Simulation summary

formula	symmetry	case	functional	remark	result	measured
Hf2Si2CGe3	Cmm2	-	DFT (r2SCAN)	-	mass density 7.249 g/cm3; mean NN distance 2.204 Å; unit-cell parameter a 5.468 Å; cell parameter along the b axis 8.369 Å; unit-cell parameter c 6.438 Å; mean Hf-site bond distance (CN = 4) 2.625 Å	-
Cl1 F3 H2 Li6	Cm, No. 8	-	hybrid DFT (HSE06)	-	mass density 1.856 g/cm3; mean NN distance 1.995 Å; unit-cell parameter a 15.41 Å; cell parameter along the b axis 2.978 Å; unit-cell parameter c 5.517 Å; conventional unit cell angle β 105.8 deg	-
Ge2 Ni1 Pt1 Sc1	I4̄m2, No. 119	-	DFT (PBEsol)	-	mass density 9.260 g/cm3; mean NN distance 2.512 Å; unit-cell parameter a 3.930 Å; unit-cell parameter c 10.31 Å; mean Pt-site bond distance (CN = 4) 2.412 Å	-
As1 Ca4 La4 Sb3	Amm2, No. 38	-	DFT (PBEsol)	-	mass density 5.396 g/cm3; mean NN distance 3.104 Å; unit-cell parameter a 6.426 Å; cell parameter along the b axis 6.413 Å; unit-cell parameter c 17.27 Å; avg. 1NN shell distance (Ca site) 3.543 Å	-
Ni3Pd	Imm2	-	DFT (PBEsol)	-	mass density 10.12 g/cm3; mean NN distance 2.493 Å; unit-cell parameter a 2.575 Å; cell parameter along the b axis 8.281 Å; unit-cell parameter c 4.350 Å; mean Ni-site bond distance (CN = 12) 2.539 Å	-
Ga1 Sc1 Zn2	Cmcm, No. 63	-	DFT (r2SCAN)	-	mass density 6.163 g/cm3; mean NN distance 2.594 Å; unit-cell parameter a 4.177 Å; cell parameter along the b axis 9.808 Å; unit-cell parameter c 6.458 Å; mean Sc-site bond distance (CN = 17) 3.141 Å	-
stannic selenide	R3̄m, No. 166	-	HSE06+D3	-	mass density 5.627 g/cm3; mean NN distance 2.698 Å; unit-cell parameter a 3.813 Å; mean Sn-site bond distance (CN = 6) 2.698 Å	SnSe2 (trigonal, P-3m1): density = 6.01 g/cm³
Mg2 Pb1 Te4 Zn1	Cm, No. 8	-	DFT (PBEsol)	-	mass density 5.383 g/cm3; mean NN distance 2.728 Å; unit-cell parameter a 16.00 Å; cell parameter along the b axis 4.511 Å; unit-cell parameter c 7.376 Å; conventional unit cell angle β 105.5 deg	-
Co1 Ir2 Mn4	R3̄m, No. 166	-	DFT (r2SCAN)	-	mass density 10.67 g/cm3; mean NN distance 2.539 Å; unit-cell parameter a 4.195 Å; unit-cell parameter c 20.32 Å; avg. 1NN shell distance (Mn site) 2.687 Å	-
LaIrAg	Imma	-	DFT (r2SCAN)	-	mass density 11.89 g/cm3; mean NN distance 2.873 Å; unit-cell parameter a 5.270 Å; cell parameter along the b axis 5.772 Å; unit-cell parameter c 8.062 Å; mean Ag-site bond distance (CN = 6) 2.750 Å	-
ScMn3Au12	P4/mmm	-	DFT (PBEsol)	not the ground state	mass density 15.92 g/cm3; mean NN distance 2.854 Å; unit-cell parameter a 4.070 Å; unit-cell parameter c 16.20 Å; mean Au-site bond distance (CN = 12) 2.874 Å	-
Ba1 Co2 O6 Sr1	P4/mmm, No. 123	initial structure: P4/m	DFT (r2SCAN)	-	mass density 6.338 g/cm3; mean NN distance 2.085 Å; unit-cell parameter a 5.476 Å; unit-cell parameter c 3.833 Å; minimum pair distance r_min around Co sites 1.917 Å	-
Ba3V2O8	R-3m	-	hybrid DFT (HSE06)	-	mass density 5.151 g/cm3; mean NN distance 1.920 Å; unit-cell parameter a 5.809 Å; unit-cell parameter c 21.24 Å; mean V-site bond distance (CN = 4) 1.703 Å	density = 5.14 g/cm³ (hexagonal, 298 K), a = 5.791, c = 21.321 Å (diffraction)
PdNi6Au2In3	P3m1	-	DFT (PBEsol)	-	mass density 11.59 g/cm3; mean NN distance 2.515 Å; unit-cell parameter a 4.250 Å; unit-cell parameter c 10.96 Å; mean Au-site bond distance (CN = 14) 2.905 Å	-
Nb1 Sn1	R3̄m, No. 166	-	DFT (r2SCAN)	-	mass density 8.736 g/cm3; mean NN distance 2.983 Å; unit-cell parameter a 3.128 Å; unit-cell parameter c 14.24 Å; minimum pair distance r_min around Sn sites 2.983 Å	-
C14H10N4Te4	P-1	at 1 GPa	rVV10	-	mass density 3.158 g/cm3; mean NN distance 1.259 Å; avg. 1NN shell distance (Te site) 2.144 Å	-
Co5 Ti1	F4̄3m, No. 216	+0.75% equibiaxial strain in (001)	DFT (PBEsol)	-	mass density 8.300 g/cm3; mean NN distance 2.412 Å; shortest bond length from Co to its first coordination sphere 2.280 Å; first-shell Co bond distance (max.) 2.813 Å; out-of-plane strain ε⊥ for the (001) orientation -0.725 %	-
Mg6 O2 Ru1 S6	I4/mmm, No. 139	-	hybrid DFT (HSE06)	-	mass density 3.119 g/cm3; mean NN distance 2.371 Å; unit-cell parameter a 7.039 Å; unit-cell parameter c 10.13 Å; mean Ru-site bond distance (CN = 2) 1.971 Å	-
Cr2 N5 V1 W2	R3m, No. 160	-	DFT (PBEsol)	doubtful	mass density 10.76 g/cm3; mean NN distance 2.056 Å; unit-cell parameter a 2.916 Å; unit-cell parameter c 37.27 Å; mean W-site bond distance (CN = 6) 2.166 Å	-
Al3 Mn4	I4/mmm, No. 139	-	DFT (PBEsol)	-	mass density 6.089 g/cm3; mean NN distance 2.419 Å; unit-cell parameter a 2.814 Å; unit-cell parameter c 20.71 Å; mean Mn-site bond distance (CN = 14) 2.616 Å	-
silver antimony disulfide	I4₁/amd, No. 141	-	DFT (r2SCAN)	-	mass density 5.769 g/cm3; mean NN distance 2.733 Å; unit-cell parameter a 5.464 Å; unit-cell parameter c 11.33 Å; minimum pair distance r_min around Ag sites 2.734 Å	AgSbS2 (miargyrite, C2/c): density = 5.25 g/cm³ (specific gravity of mineral)
Ag4 Ge2 Mn1 Ni1 S8	Amm2, No. 38	-	DFT (PBEsol)	-	mass density 4.818 g/cm3; mean NN distance 2.296 Å; unit-cell parameter a 7.581 Å; cell parameter along the b axis 7.564 Å; unit-cell parameter c 11.38 Å; mean Ag-site bond distance (CN = 4) 2.478 Å	-
Mn1 Ni3	P6₃/mmc, No. 194	-	DFT (PBEsol)	doubtful	mass density 8.928 g/cm3	-
Y2PdGe6	Amm2	-	DFT (r2SCAN)	-	mass density 6.644 g/cm3; mean NN distance 2.590 Å; unit-cell parameter a 4.092 Å; cell parameter along the b axis 4.013 Å; unit-cell parameter c 21.91 Å; mean Pd-site bond distance (CN = 5) 2.464 Å	-